Simulation summary

perovskite CsCdF3
functional: HSE06@PBE
calculated E_g (direct): 6.628 eV

diamond (C), at 5 GPa
functional: r²SCAN
calculated E_g (direct): 5.877 eV
experiment: C (Fd-3m): smallest direct gap 7.06 eV (extrapolated to 0 K, by spectroscopic ellipsometry, on type IIa diamond, or 7.14 eV by another analysis of the spectra)